Calculated properties

Task: estimate the r2SCAN meta-GGA result for Cd2 Mg2 Se1 Te3 [Amm2].
Answer: volume 32.6 Å³ per atom

Task: estimate the vdW-DF3-opt2 result for Au1 Br2 Cl1 K2 Rb2 [P2/m].
Answer: volume 36.9 Å³ per atom

Q: What does r²SCAN+D3(BJ) give for C$_4$H$_{12}$Cl$_2$PtS$_2$ [P2$_1$/c] (at 1.5 GPa)?
A: The volume is 10.3 Å³ per atom.

Task: estimate the rMS-RPBEl result for Co1 Ir2 W1 [Ama2].
Answer: volume 13.4 Å³ per atom

Q: What does HSE06 hybrid DFT give for Mg1 Pb2 Se3 [Immm] (+2% (001) biaxial strain)?
A: The volume is 27.2 Å³ per atom.

Q: What does GGA-PBEsol give for O8 Ti1 V3 [Pm]?
A: The volume is 15.8 Å³ per atom.

Q: What does SevenNet-0+D3(BJ) (machine-learned potential) give for Be2 F8 K2 Sr1 [R-3m]?
A: The volume is 13.4 Å³ per atom.

Task: estimate the MACE-MPA-0 (machine-learned potential) result for B20 manganese monosilicide [P2$_1$3] (+0.5% uniaxial strain parallel to [001]).
Answer: volume 11.8 Å³ per atom
As measured, unstrained MnSi (P213) has a volume of 11.82 Å³/atom (diffraction).

Q: What does HSE06 hybrid DFT give for Cl6 Ni1 Pb1 [R-3]?
A: The volume is 24.9 Å³ per atom.

Task: estimate the GGA-PBEsol result for Al4 C5 Zr2 [R-3m] (-0.75% (10-10) biaxial strain).
Answer: volume 11.8 Å³ per atom
Measurements on unstrained Al4 C5 Zr2 (R3m) find a volume of 11.86 Å³/atom (diffraction).

Q: What does HSE06 hybrid DFT give for P2 Rh5 Y2 [P4/mmm]?
A: The volume is 15.8 Å³ per atom.

Task: estimate the GGA-PBEsol result for La4AsP2Se [P2/m].
Answer: volume 27.3 Å³ per atom